When Cs2TlAs [Amm2, orthorhombic] is calculated with r²SCAN, the lattice parameter a is 4.464 Å, the unit-cell edge length b is 5.709 Å, the c-axis length is 13.97 Å, the density ρ is 5.085 g/cm3 and the ⟨d_NN⟩ is 3.319 Å. When CrMn3S6 [R-3, rhombohedral] is calculated with PBEsol, the lattice parameter a is 5.689 Å, the c-axis length is 15.99 Å, the density ρ is 4.548 g/cm3 and the ⟨d_NN⟩ is 2.293 Å. We ran HSE06+D3 on C8H20AuF6N4P [C2/m, monoclinic] (at 4 GPa) and found that its lattice parameter a is 11.88 Å, its unit-cell edge length b is 6.533 Å, its c-axis length is 8.172 Å, its density ρ is 2.718 g/cm3, its ⟨d_NN⟩ is 1.216 Å and its minimum distance from Au to its nearest neighbors is 2.037 Å. When C8H20AuF6N4P (C2/m) is measured, a = 12.255, b = 7.216, c = 8.599 Å (single crystal, 90 K, single-crystal X-ray diffraction, on the paper's own axes). When Zr3Ti3GaBi2 [P-62m] is calculated with r²SCAN, the lattice parameter a is 7.347 Å, the c-axis length is 3.994 Å, the density ρ is 8.048 g/cm3, the ⟨d_NN⟩ is 2.759 Å, the minimum distance from Bi to its nearest neighbors is 2.924 Å and the longest center-to-vertex distance in the Bi coordination polyhedron is 3.023 Å. We ran r²SCAN on CoSn2 [I4/mcm, tetragonal] and found that its lattice parameter a is 6.314 Å, its c-axis length is 5.432 Å, its density ρ is 9.088 g/cm3, its ⟨d_NN⟩ is 2.716 Å, its minimum distance from Co to its nearest neighbors is 2.716 Å and its longest center-to-vertex distance in the Co coordination polyhedron is 2.716 Å. Experimentally, CoSn2 (I4/mcm) has a = 6.365, c = 5.457 Å (diffraction). We ran r²SCAN on Cd6S2SeTe3 [Cm] (-2% biaxial strain in the (001) plane) and found that its lattice parameter a is 14.39 Å, its unit-cell edge length b is 4.353 Å, its c-axis length is 12.75 Å, its density ρ is 5.504 g/cm3, its ⟨d_NN⟩ is 2.642 Å and its minimum distance from Te to its nearest neighbors is 2.781 Å. We ran PBEsol on Heusler Ni2MnSb [Fm-3m] and found that its lattice parameter a is 5.969 Å, its density ρ is 9.184 g/cm3 and its ⟨d_NN⟩ is 2.585 Å. In the lab, it shows a = 6.027 Å (L2_1 Heusler austenite). We ran PBEsol on Ge2STe [R3m, rhombohedral] (+1.5% (0001) biaxial strain) and found that its lattice parameter a is 4.029 Å, its c-axis length is 19.39 Å, its density ρ is 5.570 g/cm3, its ⟨d_NN⟩ is 2.730 Å, its minimum distance from Te to its nearest neighbors is 2.832 Å and its longest center-to-vertex distance in the Te coordination polyhedron is 3.049 Å.